Simulation summary

In₂GaAlP₄ (P3m1)
functional: PBE
formation energy: -0.3 eV per atom

aluminum
functional: r2SCAN+D4
bulk modulus K: 96 GPa
experimental value: bulk modulus = 70 GPa (typical value)

VNi₁₅Al₄ (P4/mmm)
functional: PBE
lattice parameter a: 3.556 Å
lattice parameter c: 17.74 Å

CaSrRu2O6 (Fm-3m)
functional: MACE-MPA-0 (machine-learned potential)
longitudinal sound velocity v_l (polycrystalline): 6.518 km/s
speed of sound (shear waves, polycrystal): 3.018 km/s
Debye characteristic temperature from elastic data: 437.1 K

Au3CuSn4 (Pmma), +2% uniaxial strain along [001]
functional: SevenNet-0 (machine-learned potential)
atomic volume: 23 Å3/atom

tin monoxide, nanosheet
functional: LDA
minimum optical phonon frequency ω_min at the Γ point (imaginary modes negative): 96.66 cm-1

TiCoNi₂Al₄ (Pm), on the lattice of TiCoNi2Si4
functional: WC
near-Fermi-level density of states (DOS, window half-width ≈ 0.2 eV): 0.575 states/eV per atom

Ta₂ZrN₃ (P6̄2m), on the lattice of Ta2NbN3
functional: PET-OMAD-S (machine-learned potential)
remark: without LO-TO splitting
top zone-centre optical mode: 759 cm-1

Ga₄Al₂SbPAs₄ (C2), -1% biaxial strain in the (001) plane
functional: HSE06@PBE
calculated min. direct gap: 1.310 eV

scandium aluminate (R32), -1.5% biaxial strain in the (11-20) plane
functional: rigid-ion Morse (force field)
E_strain: 5.829 meV atom⁻¹
average in-plane stress (tensile positive): -6.278 GPa

KLi₂PS₄ (I4̄2m)
functional: PBE
static relative permittivity: 8

tetragonal germania
functional: PBEsol
atomic volume: 9 Å3/atom
experimental value: volume = 9.22 Å³/atom (diffraction)

La₂Ge (P6₃/mmc), on the lattice of Ca2Ge
functional: PBEsol
average nearest-neighbor distance: 3.081 Å
mean radius of the first coordination shell around the lanthanum site: 3.320 Å

monoclinic zirconium dioxide
functional: r2SCAN+rVV10
remark: doubtful
directionally averaged hole effective mass (harmonic mean): 2.892 m_0

manganese selenide (P6₃/mmc), +2.4% biaxial strain in the (11-20) plane
functional: RPBE
remark: not the ground state
near-Fermi-level density of states (DOS, window half-width ≈ 0.2 eV): 0.636 states/eV per atom
average Fermi velocity: 4.134 10⁵ m/s
spin polarization P close to the Fermi level: 4.99 %
largest on-site spin moment: 3.726 μ_B

Sc₂AlN₃ (C2/m), on the lattice of Sc2GaN3
functional: PBE
average nearest-neighbor distance: 2.179 Å
avg. NN distance at the Al site (6 neighbors): 2.167 Å